[HSE12] InZnAgCu (F-43m, cubic): calculated band gap Eg = 0.00 eV
[PET-OMat-S (machine-learned potential)] Cu2CdSnS2Te2 (Fmm2) (remark: without LO-TO splitting): highest phonon wavenumber at q = 0 (without LO–TO splitting) = 272 1/cm
[PBEsol+D3(BJ)] AlAgF6 (R-3, rhombohedral) (remark: doubtful: it includes the strain energy of another functional's geometry): E_form = -2.11 eV atom⁻¹
[r²SCAN] CdGa2GeAs4 (I-42m), on the lattice of CdGa2SnAs4: average nearest-neighbor distance = 2.518 Å, average of the 4 shortest interatomic distances from the Ge site = 2.488 Å
[MACE-MPA-0 (machine-learned potential)] ScNa2SbTe4 (P2/m, monoclinic): E_form = -0.85 eV atom⁻¹
[r²SCAN+rVV10] PtWTi2 (Fm-3m, cubic): E_form = -0.57 eV atom⁻¹
[GGA-PBEsol] Zr2CN (P63/mmc), on the lattice of Nb2CN: ρph(300 K) in the ab plane = 28.64 micro-ohm cm, c-axis resistivity due to electron-phonon scattering at 300 K = 28.25 micro-ohm cm, λe-ph = 0.639, electronic mean free path ℓ at 300 K = 4.482 nm
[rVV10] ZrAuCl6 (P-1): average volume per atom = 25.3 Å^3/atom
[r²SCAN+rVV10] ZnGeTe2 (R3m, rhombohedral): calculated minimum direct energy gap = 1.506 eV
[GGA-PBEsol] chalcopyrite MgSiAs2: elastic modulus C44 = 40.95 GPa, highest phonon frequency at q = 0 for the cell used in the calculation = 389.2 1/cm, Poisson's ratio from the Hill-averaged bulk and shear moduli = 0.311, vL (polycrystal) = 5.239 km s⁻¹, polycrystalline transverse sound velocity = 2.742 km s⁻¹, Debye temperature from elastic wave velocities = 319.4 K
[HSE] Al2TeSe4 (I4/m), +2% biaxial strain in the (001) plane: calculated band gap Eg = 2.24 eV
[SG4] GaIn2Sb3 (P3m1, trigonal): E_form = -0.01 eV atom⁻¹
[r²SCAN] ordered LiGaSe1.5Te0.5 (C2, monoclinic): smallest first-neighbour distance of lithium = 2.543 Å, d_max from Li to its first coordination shell = 2.745 Å
[r²SCAN+SOC] GaNbTiC (P6_3mc, hexagonal): calculated band gap Eg = 0.00 eV
[r²SCAN] beta-HgS (F-43m, cubic), [001] axis strained uniaxially by -1%: average volume per atom = 26.0 Å^3/atom; vs measured: unstrained HgS (F-43m): volume = 25.05 Å³/atom (diffraction)
[MACE-MPA-0 (machine-learned potential)] HfZrRu2Sb2 (P-4m2), +2.4% uniaxial strain along [110] (remark: without LO-TO splitting): highest phonon wavenumber at q = 0 (without LO–TO splitting) = 211 1/cm
[HSE] ordered MgS0.4Se0.6 (Imm2, orthorhombic): calculated minimum direct energy gap = 3.742 eV
[rev-vdW-DF2] Mo5Nb2Ta (I4/mmm, tetragonal), -0.5% biaxial strain parallel to (001): average volume per atom = 16.4 Å^3/atom
[r²SCAN+SOC] CaAuZn2Si (I4mm): average volume per atom = 18.6 Å^3/atom
[ωB97X] wurtzite MgSe (P6_3mc, hexagonal), [1-100] axis strained uniaxially by +0.75%: average volume per atom = 26.5 Å^3/atom
[rev-vdW-DF2] 1T-HfS2, [1-100] axis strained uniaxially by +3.6%: strain energy = 11.40 meV per atom, uniaxial stress (tension positive) = 4.676 GPa
[AM05] Al2Se5 (I4/m, tetragonal): hole effective mass (harmonic mean over directions) = 0.764 m0
[GGA-PBEsol] Ga5AlP4As2 (Pmm2) (remark: without LO-TO splitting): highest phonon wavenumber at q = 0 (without LO–TO splitting) = 430 1/cm
[TPSS] MgAs2O6 (P-31m, trigonal), under uniaxial strain of -2.4% in the [11-20] direction, other dimensions fixed: strain energy = 7.030 meV per atom, uniaxial stress (tension positive) = -8.684 GPa